First-principles data

formula; space group; method; remark; result; experiment
MgNbAu2; P4/mmm; r2SCAN meta-GGA; -; "energy width ΔE of the hyperbolic window 0.00 eV; mean imaginary dielectric constant ε₂ due to interband transitions at wavelengths of 800 to 2500 nm 27"; -
C8H9N3O2S2; P-1; r2SCAN+rVV10; -; "C 2p electron count per atom (filled states) 2.7; occupied C 2p band center relative to the valence band maximum -5.43 eV; H 1s electron count per atom (filled states) 0.6; occupied H 1s band center relative to the valence band maximum -5.70 eV; O 2p electron count per atom (filled states) 4.8; occupied O 2p band center relative to the valence band maximum -3.47 eV"; -
Sc4PdSnO; Cmcm; r2SCAN meta-GGA; -; "lightness in the CIE L*a*b* color space 76; colour parameter a* 0.00; CIELAB yellow-blue coordinate b* 7; chroma (C*ab) 7"; -
KBiGeTe3; P3m1; r2SCAN + SOC; -; "valence-band spin splitting Δv 140 meV; spin-orbit-induced spin splitting in the conduction band 0.00 meV; conduction band spin splitting parameter αc 0.15 eV Å"; -
FeCo2; P-3m1; r2SCAN meta-GGA; -; "relative change in magnetic moment per unit volumetric strain, (dM/M)/(dV/V) 0.39; bulk modulus (K) 202 GPa"; -
ZrNAt; Pmmn; r2SCAN+rVV10; -; "density-of-states mass md* for holes 0.78 m_e; effective DOS Nv (T = 300 K) 1.7e+19 per cm³; ΔE(VB1–VB2) 0.16 eV"; -
Y4BSe2S; I-4m2; r2SCAN meta-GGA; -; "absolute value of the nuclear quadrupole coupling constant of sulfur 2.44 MHz; highest S NQR frequency 1.22 MHz"; -
Co2RhIr2; P-3m1; r2SCAN meta-GGA; -; "maximum ρλ over the transport axes 9.34 ×10⁻¹⁶ Ω m²; spin polarization of the current 11 %"; -
ScNiRuP2; I-4m2; r2SCAN meta-GGA; -; "real part of the dielectric function at 633 nm 2.0; ε2 at 633 nm 19"; -
NaW2O2Cl6; Imm2; r2SCAN+U+rVV10; -; "mean atoms-in-molecules (AIM) charge on Na 0.90 e; mean atoms-in-molecules (AIM) charge on W 2.45 e; mean atoms-in-molecules (AIM) charge on O -1.11 e; mean atoms-in-molecules (AIM) charge on Cl -0.59 e"; -
strontium tantalum oxynitride (SrTaO2N); Cc; HSE06 hybrid DFT; -; "computed Eg^dir 2.32 eV; computed Eg^SOC 2.24 eV; computed minimum vertical band gap in the presence of SOC 2.24 eV"; "SrTaO2N (I4/mcm): band gap = 2.1 eV; SrTaO2N (perovskite, I4/mcm): optical gap = 2.1 eV (powder, 298 K, diffuse reflectance onset)"
LaPd2GeP; I4mm; r2SCAN meta-GGA; -; "elastic stiffness constant C11 191 GPa; elastic stiffness constant C12 71.2 GPa; elastic stiffness constant C13 97.8 GPa; elastic stiffness constant C33 187 GPa; elastic stiffness constant C44 65.8 GPa; elastic stiffness constant C66 43.2 GPa"; -
BaSrIn2Ge2; P-3m1; r2SCAN meta-GGA; -; "mean atoms-in-molecules (AIM) charge on Ba 1.19 e; mean atoms-in-molecules (AIM) charge on Sr 1.39 e; mean atoms-in-molecules (AIM) charge on In -0.24 e; mean atoms-in-molecules (AIM) charge on Ge -1.05 e"; -
Sr2ZrSnO6; P21/c; r2SCAN meta-GGA; -; elastic stiffness constant C46 0.8 GPa; -
CaLaPt4In2; P-6m2; r2SCAN meta-GGA; -; "absorption cross section per unit volume of a small sphere in water from 400 to 700 nm 23 μm²/μm³; absorption cross section per unit volume of a small sphere in water from 700 to 1350 nm 5.2 μm²/μm³"; -
C12H9ClN2S; P-1; r2SCAN+rVV10; -; "EFG tensor eigenvalue Vzz for S 19.0 ×10²¹ V/m²; EFG asymmetry parameter η at the S site 0.92; absolute value of the nuclear quadrupole coupling constant of sulfur 31.9 MHz; highest S NQR frequency 18.1 MHz; EFG tensor eigenvalue Vzz for Cl 34.3 ×10²¹ V/m²; EFG asymmetry parameter η at the Cl site 0.10"; -
In2PaTaO8; Cmmm; r2SCAN meta-GGA; -; "hull distance 30 meV/atom; E_coh per atom 6.28 eV/atom; density 8.05 g/cm^3; spin-orbit-corrected formation energy per atom -2.801 eV/atom"; -
Er2Co3Si5; C2/c; r2SCAN meta-GGA; -; "elastic stiffness constant C44 102 GPa; elastic stiffness constant C55 85.1 GPa; elastic stiffness constant C66 115 GPa; elastic stiffness constant C15 11.7 GPa; elastic stiffness constant C25 1.6 GPa; elastic stiffness constant C35 5.1 GPa"; -
NiPd2Te2; Ibam; r2SCAN meta-GGA; metallic, and in good metals electrons carry most of the heat; "electronic heat conductivity λe at 300 K by the Wiedemann–Franz–Lorenz law 19 W/m·K; Pugh ratio (K/G) 3.59; P-wave velocity VP 3.78 km/s; transverse wave speed cT 1.70 km/s; mean sound velocity vm 1.92 km/s; Debye temperature θD 216 K; κ_min 0.57 W/m·K"; -
Rb3Ti3P7S25; P63; r2SCAN+rVV10; -; "Rb 4p electron count per atom (filled states) 6.0; occupied Rb 4p band center relative to the valence band maximum -10.10 eV; Ti 3d electron count per atom (filled states) 2.6; occupied Ti 3d band center relative to the valence band maximum -2.40 eV; P 3p electron count per atom (filled states) 2.8; S 3p electron count per atom (filled states) 4.5"; -
Na4CaFe4(PO4)6; C2; r2SCAN+U; -; "EFG tensor eigenvalue Vzz for Ca 2.67 ×10²¹ V/m²; EFG asymmetry parameter η at the Ca site 0.77; absolute value of the nuclear quadrupole coupling constant of calcium 2.64 MHz; highest Ca NQR frequency 0.530 MHz"; -
K2PdBr4; P4/mmm; HSE06 hybrid DFT; -; "computed Eg^dir 2.52 eV; computed Eg^SOC 2.41 eV"; optical gap = 1.82 eV (single crystal, 8 K, optical absorption)
Mg6Ag10Ga; P-31m; r2SCAN meta-GGA; -; ΔEf -0.09 eV/atom; -
HfCrGe; Pnma; r2SCAN meta-GGA; -; "PDOS(EF) of hafnium 5d orbitals per eV per atom of Hf 0.72; PDOS(EF) of chromium 3d orbitals per eV per atom of Cr 0.66; PDOS(EF) of germanium 4s orbitals per eV per atom of Ge 0.013; PDOS(EF) of germanium 4p orbitals per eV per atom of Ge 0.16"; -